Crystal; Space group; System; Method; Remark; Result; experiment
monoclinic SiPH₆I; Cm, No. 8; -; r²SCAN+D4; -; volume per atom 17 Å³ per atom; -
monoclinic Li₄SiO₄ (tetralithium silicate); C2, No. 5; -; DFT-r2SCAN; -; "mass per unit volume 2.43 g cm⁻³; energy relative to competing phases 48 meV atom⁻¹; cohesion energy 4.99 eV per atom"; Li4SiO4 (P21/m): density = 2.391 g/cm³ (ceramic, biphasic sample with nominal 10 mol% Li2TiO3, XRD Rietveld refinement)
shandite Co₃InSnS₂; -; -; DFT-PBE; -; volume per atom 16 Å³ per atom; -
triclinic TmWO₄Cl; P1̄, No. 2; -; DFT-HSE06; 4f levels left out; calculated band gap 4.8 eV; -
triclinic Lu₄Hf₃O₁₂; P1̄, No. 2; -; DFT-r2SCAN; -; ε∞ (r2SCAN) 4.15; -
orthorhombic MgCdTe₂; Pmc2₁, No. 26; -; r²SCAN+rVV10; -; calculated band gap 2.1 eV; -
MnFeO3; C2; -; r²SCAN+U; -; "largest altermagnetic band splitting 0.23 eV; mean altermagnetic spin-splitting energy ⟨ΔE⟩ 0.054 eV; stabilization energy of the best altermagnetic state over the best non-altermagnetic state 27.0 meV per magnetic atom"; -
tetragonal YPt₂Si₂; I4/mmm, No. 139; spin polarization neglected; DFT-r2SCAN; -; formation energy from the elements -1.1 eV per atom; -
Sr4Mn4O11; Amm2; -; r²SCAN+U; -; net magnetic moment μ 0.0 μB/atom; -
hexagonal Sc₅FeSb₃; P6₃/mcm, No. 193; -; DFT-r2SCAN; -; formation energy from the elements -0.7 eV per atom; -
trigonal Tl₂GeF₆ (thallium hexafluorogermanate); P3̄m1, No. 164; -; DFT-HSE06; -; net magnetic moment μ 0.0 μB/atom; -
Zn(OH)2·3H2O; Cc; -; r²SCAN+rVV10; -; net magnetic moment μ 0.0 μB/atom; -
triclinic Fe₂B₂O₅ (iron(II) pyroborate); P1̄, No. 2; -; r²SCAN+rVV10; -; volume per atom 10 Å³ per atom; -
orthorhombic W₇Ir₁₁Zn₂; Pmm2, No. 25; -; DFT-PBE; -; net magnetic moment μ 0.0 μB/atom; -
tetragonal RbZn₂SbAs; P4/mmm, No. 123; -; r²SCAN+rVV10; -; formation energy from the elements -0.4 eV per atom; -
monoclinic Tl₂U₂O₇; C2/m, No. 12; -; DFT-r2SCAN; -; volume per atom 18 Å³ per atom; -
monoclinic Fe₂OF₄; P2/m, No. 10; transition: Néel; PBE+U fit to orders, mean field; -; T_N^MF (total-energy mapping) 930 K; -
cubic Tl₃TaSe₄ (thallium tantalum selenide); I4̄3m, No. 217; -; r²SCAN+rVV10; -; calculated direct gap Eg^dir 2.42 eV; -
cubic Ar₂LuInF₆; Fm3̄m, No. 225; -; DFT-r2SCAN; -; net magnetic moment μ 0.0 μB/atom; -
LuCuSn; P63mc; -; DFT-r2SCAN; -; volume per atom 20 Å³ per atom; -
orthorhombic Bi₂O₃ (bismuth sesquioxide); Iba2, No. 45; compare: structure; LDA against the same structure; -; E − E_ref (LDA, ref: lower-energy structure in the trial report) 35 meV atom⁻¹; -
cubic ZrPd₂Zn; Fm3̄m, No. 225; -; DFT-PBE; -; volume per atom 17 Å³ per atom; -
orthorhombic CsMgFeTe₃; Cmcm, No. 63; -; r²SCAN+rVV10; -; "mass per unit volume 4.88 g cm⁻³; energy relative to competing phases 65 meV atom⁻¹; cohesion energy 3.25 eV per atom"; -
orthorhombic NaBF₄ (sodium borofluoride); P2₁2₁2₁, No. 19; -; DFT-r2SCAN; -; volume per atom 12 Å³ per atom; NaBF4 (Cmcm): volume = 12.11 Å³/atom (diffraction)
cubic Fe₃SnC; Pm3̄m, No. 221; -; DFT-PBE; -; calculated band gap 0.0 eV; -
tetragonal KReO₄ (potassium tetraoxorhenate(VII)); I4̄2m, No. 121; -; DFT-r2SCAN; -; "mass per unit volume 4.24 g cm⁻³; energy relative to competing phases 46 meV atom⁻¹; cohesion energy 5.30 eV per atom"; KReO4 (tetragonal, I41/a): density = 4.68 g/cm³
tetragonal Cs₂CdSnPo₄; I4̄2m, No. 121; -; r²SCAN+rVV10; -; "mass per unit volume 6.75 g cm⁻³; energy relative to competing phases -8 meV atom⁻¹; cohesion energy 2.68 eV per atom"; -
trigonal Li₂PbF₆ (lithium hexafluoroplumbate(IV)); P3̄1m, No. 162; -; DFT-PBE; -; volume per atom 12 Å³ per atom; -
rhombohedral Sc₈Mg₅Al₇; R3̄m, No. 166; -; DFT-PBE; -; net magnetic moment μ 0.0 μB/atom; -
BaMnAgAs2; I-4m2; -; DFT-r2SCAN; -; net magnetic moment μ 0.8 μB/atom; -
tetragonal CsRbPd₂F₆; P4/mmm, No. 123; -; r²SCAN+rVV10; -; volume per atom 16 Å³ per atom; -
monoclinic MnScO₃; P2₁/c, No. 14; -; r²SCAN+U+rVV10; -; "max. atomic moment 3.33 Bohr magnetons; magnetisation μ0M 0.90 T; energy change from FM to the most stable non-FM ordering 4 meV per magnetic atom"; MnScO3 (hexagonal YMnO3 type, P63cm): ordered moment = 4 μB (for Mn, approximate, neutron diffraction)